{"compound": "Pt4GeSi3", "space_group": "P21", "method": "PET-OMat-S (machine-learned potential)", "volume [Å³ per atom]": 15.7}
{"compound": "monoclinic Al5InN6", "space_group": "No. 10", "method": "PBEsol", "hole mass (harmonic mean over directions) [m_e]": 0.874}
{"compound": "M'-yttrium tantalate", "space_group": "No. 13", "system": "started as P2/c", "method": "r2SCAN", "remark": "doubtful: it includes the strain energy of another functional's geometry", "energy of formation [eV per atom]": -3.57, "measured": "formation enthalpy -2067 kJ/mol (M' monoclinic, powder, 298 K, oxide melt solution calorimetry with literature oxide enthalpies)"}
{"compound": "monoclinic Pt2SeTe3", "space_group": "No. 12", "method": "SevenNet-0 (machine-learned potential)", "remark": "doubtful: it relaxed to a cell whose proportions differ from the given one's by over 8%", "energy of formation [eV per atom]": -0.43}
{"compound": "tetragonal Ba2RuNbO6", "space_group": "No. 123", "method": "r2SCAN", "net moment [μB per atom]": 0.12}
{"compound": "orthorhombic CaZn2", "space_group": "No. 74", "system": "at 1 GPa", "method": "PBEsol", "density of states within about 0.2 eV of the Fermi level [states/eV per atom]": 0.517, "melting point [K]": 1024, "measured": "CaZn2 (Imma) at ambient pressure: melting point 690 °C"}
{"compound": "HfZrSn2Te8", "system": "2D sheet", "method": "PBEsol", "density of states within about 0.2 eV of the Fermi level [states/eV per atom]": 0.337}
{"compound": "rhombohedral BeZnSeTe", "space_group": "No. 160", "method": "PBE", "calculated band gap [eV]": 1.39}